Calculated properties

At the r2SCAN+U+rVV10 fit to orders level, BaFe2O4 (Ama2) (transition: Néel) shows a Curie-Weiss temperature by the fit to orders of -1358 K, a magnon bandwidth by the fit to orders of 134 meV and a magnon speed by the fit to orders of 41.9 km/s.
At the r2SCAN+rVV10 fit to orders level, VPSe3 (R-3) (transition: Néel) shows a Curie-Weiss temperature by the fit to orders of -909 K, a magnon bandwidth by the fit to orders of 123 meV and a magnon speed by the fit to orders of 49.7 km/s.
According to r2SCAN+U fit to orders, Ruddlesden-Popper K3Mn2F7 (transition: Néel) has a Curie-Weiss temperature by the fit to orders of -113 K, a magnon bandwidth by the fit to orders of 11 meV and a magnon speed by the fit to orders of 4.5 km/s.
At the r2SCAN+U fit to orders level, tetragonal Ca1 Mn4 O5 (I-4, No. 82) (transition: Néel) shows a Curie-Weiss temperature by the fit to orders of -865 K.
At the r2SCAN+U+rVV10 fit to orders level, RbFeCl4 (P21) shows a Curie-Weiss temperature by the fit to orders of -10 K.
According to r2SCAN+U fit to orders, orthorhombic F4 K1 Ni1 (Cmcm, No. 63) (transition: Néel) has a Curie-Weiss temperature by the fit to orders of -76 K, a magnon bandwidth by the fit to orders of 186 meV and a magnon speed by the fit to orders of 55.8 km/s.
According to r2SCAN+U fit to orders, orthorhombic Fe2 Mn1 O4 (Cmcm, No. 63) has a Curie-Weiss temperature by the fit to orders of -762 K. In the lab, Fe2 Mn1 O4 (spinel, Fd-3m) shows a Curie-Weiss temperature of 580 K (polycrystal, magnetic susceptibility).
At the r2SCAN+U fit to orders level, α-PbO2-type MnF2 (transition: Néel) shows a Curie-Weiss temperature by the fit to orders of -65 K, a magnon bandwidth by the fit to orders of 8 meV and a magnon speed by the fit to orders of 2.7 km/s. In experiments on MnF2 (P42/mnm), the Curie-Weiss temperature is -80 K (approximate, magnetic susceptibility).
According to r2SCAN+U fit to orders, CoFeF6 (P21/c) (transition: Néel) has a Curie-Weiss temperature by the fit to orders of -602 K, a magnon bandwidth by the fit to orders of 84 meV and a magnon speed by the fit to orders of 22.1 km/s.
According to r2SCAN+U fit to orders, trigonal Mn1 O1 (P321, No. 150) (transition: Néel) has a Curie-Weiss temperature by the fit to orders of -1042 K. When Mn1 O1 (fcc, Fm-3m) is measured, the Curie-Weiss temperature is -610 K.
At the r2SCAN+U fit to orders level, LiCo2CrO4 (P2/m) (transition: Curie) shows a Curie-Weiss temperature by the fit to orders of 204 K, a magnon bandwidth by the fit to orders of 78 meV and a spin-wave stiffness by the fit to orders of 78 meV Å².
According to r2SCAN+U fit to orders, hexagonal F3 Fe1 (P6_322, No. 182) (transition: Néel) has a Curie-Weiss temperature by the fit to orders of -484 K, a magnon bandwidth by the fit to orders of 48 meV and a magnon speed by the fit to orders of 16.2 km/s. In the lab, F3 Fe1 (rhombohedral, R-3c) shows a Curie-Weiss temperature of -600 K (approximate).
According to r2SCAN+U fit to orders, perovskite KCoF3 (Pm-3m, No. 221) (transition: Néel) has a Curie-Weiss temperature by the fit to orders of -207 K, a magnon bandwidth by the fit to orders of 33 meV and a magnon speed by the fit to orders of 11.8 km/s. In the lab, it shows a Curie-Weiss temperature of -125 K.
According to r2SCAN+rVV10 fit to orders, trigonal As2 Cr1 O6 V1 (P-31c, No. 163) (transition: Néel) has a Curie-Weiss temperature by the fit to orders of -720 K and a magnon bandwidth by the fit to orders of 184 meV.
At the r2SCAN+U+rVV10 fit to orders level, orthorhombic Cl3 Fe1 (Fddd, No. 70) (transition: Curie) shows a Curie-Weiss temperature by the fit to orders of 28 K. Experiment gives Cl3 Fe1 (R-3) a Curie-Weiss temperature of -11.5 K.
According to r2SCAN+rVV10 fit to orders, tetragonal Mn1 O4 Sb1 (I4_1/a, No. 88) (transition: Curie) has a Curie-Weiss temperature by the fit to orders of 136 K.
According to r2SCAN+U fit to orders, cubic perovskite TlMnCl3 (Pm-3m, No. 221) (transition: Néel) has a Curie-Weiss temperature by the fit to orders of -188 K, a magnon bandwidth by the fit to orders of 16 meV and a magnon speed by the fit to orders of 6.9 km/s. Measurements on it find a Curie-Weiss temperature of -231 K (powder, fit above 160 K).
According to r2SCAN+U fit to orders, tetragonal Co1 F6 K1 Ni1 (P4_2/mmc, No. 131) (transition: Néel) has a Curie-Weiss temperature by the fit to orders of -564 K, a magnon bandwidth by the fit to orders of 111 meV and a magnon speed by the fit to orders of 30.7 km/s.
According to r2SCAN fit to orders, tetragonal Mn1 O4 Ta1 (I4_1md, No. 109) (transition: Curie) has a Curie-Weiss temperature by the fit to orders of 238 K, a magnon bandwidth by the fit to orders of 61 meV and a spin-wave stiffness by the fit to orders of 63 meV Å².
At the r2SCAN+rVV10 fit to orders level, tetragonal As2 Ba1 Be1 Mn1 (P4/nmm, No. 129) (transition: Néel) shows a Curie-Weiss temperature by the fit to orders of -2495 K.
According to r2SCAN+U fit to orders, trigonal Cu1 F6 K2 Mo1 (P-3m1, No. 164) (transition: Néel) has a Curie-Weiss temperature by the fit to orders of -21 K.
According to r2SCAN+rVV10 fit to orders, MnAl2Te4 (I-42m) (transition: Néel) has a Curie-Weiss temperature by the fit to orders of -55 K.
According to r2SCAN+rVV10 fit to orders, orthorhombic Fe1 Ga1 S3 (Cmc2_1, No. 36) (transition: Néel) has a Curie-Weiss temperature by the fit to orders of -2740 K, a magnon bandwidth by the fit to orders of 249 meV and a magnon speed by the fit to orders of 105.2 km/s.
At the r2SCAN+U fit to orders level, monoclinic Cr2 F5 (C2/c, No. 15) shows a Curie-Weiss temperature by the fit to orders of -13 K. Measurements on it find a Curie-Weiss temperature of -95 K (from the magnetic susceptibility).
At the r2SCAN+rVV10 fit to orders level, ilmenite-type NiMnO3 (transition: Curie) shows a Curie-Weiss temperature by the fit to orders of -430 K, a magnon bandwidth by the fit to orders of 147 meV and a spin-wave stiffness by the fit to orders of 907 meV Å².
According to r2SCAN+U fit to orders, Ba2Mn2O5 (Cmcm) (transition: Néel) has a Curie-Weiss temperature by the fit to orders of -845 K, a magnon bandwidth by the fit to orders of 104 meV and a magnon speed by the fit to orders of 35.8 km/s.
At the r2SCAN+rVV10 fit to orders level, Na2MnTe2 (Ibam) (transition: Néel) shows a Curie-Weiss temperature by the fit to orders of -832 K.
At the r2SCAN fit to orders level, rhombohedral Ba11 Gd4 O17 (R-3m, No. 166) (transition: Néel) shows a Curie-Weiss temperature by the fit to orders of -21 K.
According to r2SCAN+U fit to orders, tetragonal Cr1 F6 Fe1 Tl1 (I-4m2, No. 119) (transition: Curie) has a Curie-Weiss temperature by the fit to orders of 91 K, a magnon bandwidth by the fit to orders of 29 meV and a spin-wave stiffness by the fit to orders of 36 meV Å².
At the r2SCAN+U fit to orders level, tetragonal Ba1 Co2 O5 Sr1 (P4/mbm, No. 127) (transition: Néel) shows a Curie-Weiss temperature by the fit to orders of -1042 K, a magnon bandwidth by the fit to orders of 124 meV and a magnon speed by the fit to orders of 39.1 km/s.
At the r2SCAN+U fit to orders level, NaMnOF (P3m1) (transition: Néel) shows a Curie-Weiss temperature by the fit to orders of -742 K.
According to r2SCAN+U fit to orders, tetragonal Cr1 O4 Sn1 (I4_1md, No. 109) (transition: Curie) has a Curie-Weiss temperature by the fit to orders of 338 K, a magnon bandwidth by the fit to orders of 150 meV and a spin-wave stiffness by the fit to orders of 217 meV Å².